Computed values

tetragonal scheelite BiVO4 (space group I41/a), -1% biaxial strain in the (001) plane / r²SCAN (remark: without LO-TO splitting) / maximum zone-center phonon frequency (no LO-TO splitting) 832 cm^-1; vs expt.: unstrained BiVO4 (monoclinic scheelite (clinobisvanite), C2/c): highest zone-centre phonon = 826 cm⁻¹ (powder, Raman spectroscopy)
W2AuPd3 (space group Pmm2), +0.8% uniaxial strain along [001] / GGA-PBEsol / average volume per atom 15.0 Å³/atom
Ni2Al (space group #189) / r²SCAN / average volume per atom 11.4 Å³/atom
L10 MnNi (space group #123) / r²SCAN / average volume per atom 12.0 Å³/atom; vs expt.: volume = 11.89 Å³/atom (diffraction)